{"compound": "NaHgAs3O6", "space_group": "R3", "method": "DFT (PBEsol)", "average volume per atom [Å³/atom]": 18.7}
{"compound": "Ga3InO6", "space_group": "Cm", "system": "under an applied pressure of 5 GPa", "method": "DFT (PBE)", "average volume per atom [Å³/atom]": 11.5}
{"compound": "GeScInSe4", "space_group": "I-4m2", "system": "biaxial ε∥ = +2%, (001) plane", "method": "revPBE", "average volume per atom [Å³/atom]": 27.0}
{"compound": "Pr2NiTiO6", "space_group": "Fm-3m", "system": "under an applied pressure of 4 GPa", "method": "DFT (PBEsol)", "average volume per atom [Å³/atom]": 11.0}
{"compound": "Ba4HfSnNb2O12", "space_group": "P4/mmm", "method": "DFT (PBEsol)", "average volume per atom [Å³/atom]": 13.9}
{"compound": "CaCu2O2", "space_group": "I41/amd", "system": "biaxial ε∥ = -2%, (001) plane", "method": "PET-OMat-S+D3(BJ) (machine-learned potential)", "average volume per atom [Å³/atom]": 12.4}
{"compound": "HfTi3O8", "space_group": "Cm", "method": "PET-OMat-S (machine-learned potential)", "average volume per atom [Å³/atom]": 12.9}
{"compound": "Pt2LaZn", "space_group": "P4/mmm", "method": "DFT-LDA", "average volume per atom [Å³/atom]": 18.1}
{"compound": "CoPt2PdSi4", "space_group": "Pm", "system": "biaxial ε∥ = +2%, (100) plane", "method": "PET-OMat-S (machine-learned potential)", "average volume per atom [Å³/atom]": 14.7}
{"compound": "P-AuBr", "experiment": "volume = 28.02 Å³/atom (diffraction)", "method": "vdW-DF-cx", "average volume per atom [Å³/atom]": 27.5}
{"compound": "HfNbSi2", "space_group": "Pmmn", "method": "DFT (PBE)", "average volume per atom [Å³/atom]": 16.9}
{"compound": "WMoS2Se2", "space_group": "Cm", "system": "-0.8% uniaxial strain along [010]", "method": "PET-MAD-S 1.6+D3(BJ) (machine-learned potential)", "average volume per atom [Å³/atom]": 19.2}
{"compound": "Ti5Al2C3", "space_group": "R-3m", "system": "-2% biaxial strain in the (0001) plane", "method": "MACE-MPA-0 (machine-learned potential)", "average volume per atom [Å³/atom]": 12.8}
{"compound": "HfZr2TiO8", "space_group": "Pmm2", "system": "at 12 GPa", "method": "DFT-LDA", "average volume per atom [Å³/atom]": 9.8}
{"compound": "baddeleyite-type HfO2", "experiment": "volume = 11.53 Å³/atom (diffraction)", "method": "DFT (PBE)", "average volume per atom [Å³/atom]": 11.7}
{"compound": "CdMnSe2", "space_group": "R-3m", "system": "+0.75% uniaxial strain along [0001]", "method": "MACE-MPA-0 (machine-learned potential)", "average volume per atom [Å³/atom]": 22.2}